Fe7Sb10O18Cl8 (P-1): calculated and measured properties

### Volume
| source | value | notes |
|---|---|---|
| r2SCAN+U+rVV10 | 17.66 Å³/atom | calculated |
| lab | 17.82 Å³/atom | 293 K, diffraction |